First-principles data

| Crystal | Space group | System | Theory | Result | experimental value |
|---|---|---|---|---|---|
| CaFe2S4 | P21/c | - | DFT (r2SCAN) | largest atomic moment 3.29 μB; magnetisation 0.00 T; lead of parallel spins over the best other order -505 meV per magnetic atom | - |
| CaNi2P2 | No. 139 | - | DFT (r2SCAN) | formation energy -0.93 eV/atom | - |
| VICl | P213 | - | r2SCAN+U+rVV10 | density 4.82 g/cm³ | - |
| TaNi3 | No. 221 | - | DFT (r2SCAN) | density 12.21 g/cm³; energy above competing phases 176 meV/atom; cohesive energy 5.64 eV/atom; states at Fermi level 1.69 per eV per atom | - |
| CaZn2Ge2 | I4/mmm | - | DFT (r2SCAN) | volume 19.2 Å³/atom | volume = 19.23 Å³/atom (diffraction) |
| LiLa2TaO6 | No. 148 | - | an optimally tuned hybrid (PBE-based, with a spin-orbit correction) | calculated excess of the least direct gap over the band gap, by the optimally tuned hybrid 0.06 eV | - |
| RbY2Cl7 | No. 12 | treated as non-magnetic | DFT (r2SCAN) | density 2.98 g/cm³; cohesive energy 4.39 eV/atom | - |
| NaCu4Se4 | P63/mmc | - | DFT (r2SCAN) | volume 19.4 Å³/atom | - |
| K2LiScSb2 | No. 115 | - | PBE0 | calculated least direct gap 2.88 eV; density 3.26 g/cm³ | - |
| CaSb2 | No. 11 | - | DFT (r2SCAN) | net magnetic moment 0.00 μB/atom | - |
| U5IrSb3 | No. 193 | - | DFT-PBE | net magnetic moment 1.53 μB/atom | - |
| CoFeF6 | No. 2 | - | r2SCAN+U | calculated band gap 2.24 eV | - |
| SrTi2O5 | Pmmn | - | hybrid DFT (HSE06) | calculated band gap 4.87 eV | - |
| TiVFe2Co4 | No. 123 | - | DFT (r2SCAN) | largest atomic moment 3.16 μB; magnetisation 1.51 T; size of the spin polarisation at Fermi level 60 %; lead of parallel spins over the best other order 145 meV per magnetic atom | - |
| ReCoIr6 | No. 129 | - | DFT (r2SCAN) | formation energy -0.07 eV/atom | - |
| YNi4B | No. 191 | - | DFT (r2SCAN) | net magnetic moment 0.00 μB/atom | - |
| Na3Fe6O10 | No. 1 | - | r2SCAN+U | volume 10.8 Å³/atom | - |
| TlBiF6 | R-3 | - | DFT (r2SCAN) | density 6.61 g/cm³; cohesive energy 3.30 eV/atom | - |
| Tl3Cu2O4Br | No. 123 | - | r2SCAN+rVV10 | volume 16.5 Å³/atom | - |
| YScMgZn | F-43m | - | DFT-PBE | density 4.06 g/cm³; energy above competing phases 66 meV/atom; cohesive energy 2.91 eV/atom; states at Fermi level 1.13 per eV per atom | - |
| Ca2EuSiO5 | No. 99 | - | DFT (r2SCAN) | formation energy -3.11 eV/atom | - |
| NaFeAs | No. 129 | - | DFT-PBEsol | net magnetic moment 0.00 μB/atom | - |
| CoRh2Pt2 | No. 123 | - | DFT (r2SCAN) | density 15.61 g/cm³; energy above competing phases 20 meV/atom; cohesive energy 5.46 eV/atom; states at Fermi level 0.97 per eV per atom | - |
| CsMnVS4 | No. 82 | - | DFT (r2SCAN) | formation energy -1.17 eV/atom | - |